Ta<sub>5</sub>NbC<sub>6</sub> (space group P-62m) by PET-OMAD-S (machine-learned potential) → mean atomic volume 12.0 Å3/atom
wurtzite InP (space group P63mc) by optB88-vdW → mean atomic volume 27.0 Å3/atom [experiment: InP (F-43m): volume 25.41 Å³/atom (diffraction)]